DFT results

perovskite magnesium metagermanate (+1% biaxial strain in the (001) plane) was studied in HSE06@PBE, where its calculated minimum direct energy gap equals 4.524 eV. In experiments on unstrained MgGeO3 (Pbca), the optical gap is 5.68 eV (polycrystal, 295 K, diffuse reflectance).
A two-dimensional crystal of Ga1 Sb3 Se4 Te2 (-0.5% biaxial strain in its plane) was studied in HSE06@PBE, where its calculated minimum direct energy gap equals 0.998 eV.
Ba2YNbO6 (P4/mmm) was studied in DFT (LDA), where its calculated minimum direct energy gap equals 2.010 eV. When Ba2YNbO6 (Fm-3m) is measured, the band gap is 3.8 eV (powder, diffuse reflectance).
tetragonal strontium peroxide (I4/mmm) (at 4 GPa) was studied in GW (G0W0@PBE), where its calculated minimum direct energy gap equals 5.066 eV.
Within DFT-HSE06, monoclinic O4 Sn1 Zr1 (C2) is found to have a calculated minimum direct energy gap of 4.360 eV.
Within DFT-PBE, tetragonal zirconium dioxide (P4_2/nmc) is found to have a calculated minimum direct energy gap of 4.168 eV. Experimentally, ZrO2 (tetragonal, P42/nmc) has a smallest direct gap of 5.87 eV (film, nanostructure, 5 nm layers in Al2O3 nanolaminate, Al2O3 absorption subtracted, optical transmission and reflection).
monoclinic Ge4 Si7 Sn1 (Cm) was studied in DFT-r2SCAN, where its calculated minimum direct energy gap equals 0.658 eV.
trigonal As3 Ga4 P1 (P3m1) (at 3 GPa) was studied in GW (G0W0@PBE), where its calculated minimum direct energy gap equals 1.339 eV. Measurements on As3 Ga4 P1 (alloy, F-43m) find a band gap of 1.72 eV (film, photoluminescence).
Within DFT-r2SCAN, YGaO3 (R32) (on the lattice of YAlO3) is found to have a calculated minimum direct energy gap of 4.298 eV.
trigonal Al1 In1 N2 (P3m1) (-4.5% uniaxial strain along [0001], other dimensions held) was studied in PBE0@PBE, where its calculated minimum direct energy gap equals 3.081 eV. When Al0.5In0.5N (alloy, wurtzite, P63mc) is measured, the optical gap is 2.56 eV (film, sputtered on sapphire, degenerate n-type 10^20-10^21 cm-3, Burstein-Moss shifted).
Within HSE06@PBE, monoclinic Al1 Ga1 In2 O6 (Cm) is found to have a calculated minimum direct energy gap of 3.034 eV.
rhombohedral cadmium metastannate (R32) was studied in HSE06@PBE, where its calculated minimum direct energy gap equals 2.022 eV. In experiments on CdSnO3 (Pnma), the band gap is 3.0 eV (powder).
Ta2O5 (Cmmm) (-1.2% biaxial strain in the (010) plane) was studied in PBE0@PBE, where its calculated minimum direct energy gap equals 5.356 eV. Measurements on unstrained Ta2O5 (Amm2) find a band gap of 4.0 eV (powder, diffuse reflectance).
Within DFT-HSE06, orthorhombic As1 Mg3 P1 (Cmme) (-2.4% uniaxial strain along [001]) is found to have a calculated minimum direct energy gap of 1.349 eV.
Al2PSb (P3m1) was studied in HSEsol, where its calculated minimum direct energy gap equals 0.912 eV.
cubic Hf1 Ni1 Si1 (F-43m) (-1.5% biaxial strain in the (001) plane) was studied in GW (G0W0@PBE), where its calculated minimum direct energy gap equals 1.891 eV.
orthorhombic Al1 B2 Ga2 N5 (Imm2) (-1.2% biaxial strain in the (001) plane) was studied in HSE06@PBE, where its calculated minimum direct energy gap equals 4.263 eV.
tetragonal Ba2 O6 Sc1 Ta1 (P4/mmm) was studied in DFT-HSE06, where its calculated minimum direct energy gap equals 2.525 eV. Experimentally, Ba2 O6 Sc1 Ta1 (Fm-3m) has a band gap of 4.66 eV (powder, diffuse reflectance).
Within PBEsol+SOC, trigonal Ga1 N2 Y1 (P3m1) is found to have a calculated minimum direct energy gap of 1.073 eV.
InGaAlP3 (P3m1) (+2.4% shear strain between [1-100] and [0001]) was studied in HSE06@PBE, where its calculated minimum direct energy gap equals 1.731 eV.
Within GW (G0W0@PBE), gallium(III) nitride (-0.75% biaxial strain in the (0001) plane) is found to have a calculated minimum direct energy gap of 3.168 eV. As measured, unstrained GaN (wurtzite, P63mc) has a band gap of 3.5 eV.
Within HSE06@PBE, monoclinic Ge1 Se1 Sn1 Te1 (Pm) (+3.6% shear strain between [100] and [010]) is found to have a calculated minimum direct energy gap of 0.972 eV.
Within HSEsol, LaCuSTe (P21/c) (+1.5% biaxial strain in the (010) plane) is found to have a calculated minimum direct energy gap of 1.018 eV.
Within GW (G0W0@PBEsol), rhombohedral Li2 Nb1 S6 Ta1 (R3) (-2% biaxial strain in the (0001) plane) is found to have a calculated minimum direct energy gap of 1.477 eV.